Calculated properties

When CuPt-type GaAs0.5Sb0.5 is calculated with DFT-PBE, the volume per atom is 27.0 Å3/atom. When ZrWTe8 (P422) is calculated with DFT-PBEsol, the volume per atom is 28.9 Å3/atom. We ran MACE-MPA-0 (machine-learned potential) on CdSiN2 (R3m) and found that its volume per atom is 12.6 Å3/atom. We ran PET-MAD-S 1.6 (machine-learned potential) on B2 LaZn and found that its volume per atom is 26.2 Å3/atom. In experiments on LaZn (Pm-3m), the volume is 26.37 Å³/atom (diffraction). We ran SevenNet-0 (machine-learned potential) on ordered HgSe0.75S0.25 (P-43m) and found that its volume per atom is 29.9 Å3/atom. When Pt2Cu3 (R-3m) is calculated with EAM (force field), the volume per atom is 13.1 Å3/atom. When ScGaSi2O7 (C2) is calculated with SevenNet-l3i5 (machine-learned potential), the volume per atom is 11.2 Å3/atom. When ordered NbZr0.5Ti0.5O4 (I4/mmm) is calculated with MACE-MPA-0 (machine-learned potential), the volume per atom is 10.6 Å3/atom. We ran DFT-PBEsol on ordered AlIn0.5Ga1.5As2N (Cm) and found that its volume per atom is 18.7 Å3/atom. When Zn4Se2TeS (I-42m) is calculated with DFT-PBEsol, the volume per atom is 22.8 Å3/atom. We ran DFT-PBEsol on AlB2N3 (P3m1) and found that its volume per atom is 7.4 Å3/atom. We ran PET-OMat-S (machine-learned potential) on PdNiGe (Pmn21) and found that its volume per atom is 13.8 Å3/atom. We ran vdW-DF-C09 on ordered K0.5Na0.5ZnF3 (Fm-3m) and found that its volume per atom is 13.1 Å3/atom. We ran SevenNet-l3i5 (machine-learned potential) on Nb2AsP (Pc) and found that its volume per atom is 17.0 Å3/atom. We ran MACE-MPA-0 (machine-learned potential) on Al5InWO12 (P1) and found that its volume per atom is 10.0 Å3/atom. When ordered Zr0.5Ti0.5O2 (Pc) is calculated with MACE-MPA-0 (machine-learned potential), the volume per atom is 11.4 Å3/atom.